First-principles data

- IrPS (Pmn21): DFT (PBE) calculated smallest direct gap 1.617 eV
- CdCl2, two-dimensional crystal, both in-plane lattice constants changed by +1.6%: HSE06 hybrid DFT calculated band gap 5.2 eV
- MoSeTe, sheet, +3.6% biaxial strain in its plane: DFT (PBE) hole mass (harmonic mean over directions) 2.426 m_e, energy relative to the unstrained cell 30.08 meV/atom, mean in-plane stress, positive in tension 3.631 N/m
- half-Heusler MgCuBi (F-43m): r2SCAN meta-GGA density of states within about 0.2 eV of the Fermi level 0.155 states/eV per atom, mean Fermi velocity 7.434 10⁵ m/s
- tetragonal ordered Sr0.5Ca0.5SnO3 (P4/mmm): MACE-MPA-0 (machine-learned potential) volume 14 Å³ per atom
- trigonal Ag2PtF6 (P-3m1): HSE06 hybrid DFT calculated smallest direct gap 4.106 eV
- tetragonal ordered Ba0.5Ca0.5TiO3 (P4/mmm), (110) in-plane biaxial strain of +2.4%: DFT-LDA volume 12 Å³ per atom
- monoclinic Hf3Ti2MoN6 (Pm), (010) in-plane biaxial strain of -0.8%: r2SCAN meta-GGA volume 11 Å³ per atom
- tetragonal MgCuO2 (P4mm), using the MgSnO2 cell parameters: vdW-DF-cx (remark: doubtful) density of states within about 0.2 eV of the Fermi level 0.214 states/eV per atom
- trigonal YYbAl2O6 (P-3m1), sheared by +1.2% between the [1-100] and [0001] axes: r2SCAN meta-GGA electron effective mass 0.41 electron masses
- orthorhombic ordered PbS0.5Te0.5 (Pmm2), (100) in-plane biaxial strain of -3%: DFT (PBEsol) volume 29 Å³ per atom
- tetragonal Al3P2As (I-4m2): DFT (PBE) volume 22 Å³ per atom
- orthorhombic K2S (Pnma): DFT (PBEsol) volume 30 Å³ per atom; vs experiment: K2S (Fm-3m): volume 33.65 Å³/atom (diffraction)
- cubic perovskite LaTiO3: DFT-LDA density of states within about 0.2 eV of the Fermi level 0.340 states/eV per atom
- Ag3In3AuSb (Pmm2): DFT (PBEsol) density of states within about 0.2 eV of the Fermi level 0.354 states/eV per atom
- hcp Hf (P63/mmc): DFT (PBEsol) density 13.71 g/cm³, mean distance to the nearest neighbour 3.095 Å, lattice constant a 3.160 Å, lattice constant c 5.001 Å, mean distance from the Hf site to its 12 nearest neighbours 3.127 Å; vs experiment: density 13.1 g/cm³ (hex), a = 3.2 Å (hexagonal)
- wurtzite GaP (P63mc), -2% biaxial strain in the (10-10) plane: GFN1-xTB (tight binding) volume 22 Å³ per atom; vs experiment: unstrained GaP (F-43m): volume 20.24 Å³/atom (diffraction)
- B2 RuAl (Pm-3m): MACE-MPA-0 (machine-learned potential) volume 14 Å³ per atom; vs experiment: volume 13.39 Å³/atom (diffraction)
- MgLu2O4 (I4/mmm): AM05 electron effective mass 0.49 electron masses
- monoclinic TaRuS4 (P21/c): MACE-MPA-0 (machine-learned potential) volume 17 Å³ per atom
- hexagonal MgCo6Ge3Si3 (P-6m2), under 6 GPa pressure: PET-OMAD-S (machine-learned potential) volume 12 Å³ per atom
- HfSnZr2O6Se2 (Fmm2): DFT (PBE) (remark: doubtful: it includes the strain energy of another functional's geometry) formation energy -2.4 eV per atom
- hexagonal NaSnP (P63mc): PET-OMAD-S+D3(BJ) (machine-learned potential) volume 24 Å³ per atom
- Fe2CoPt2Ni3 (Pmm2): DFT (PBEsol) density of states within about 0.2 eV of the Fermi level 0.619 states/eV per atom, spin polarisation near the Fermi level -44.03 %, largest spin moment on one atom 2.962 μB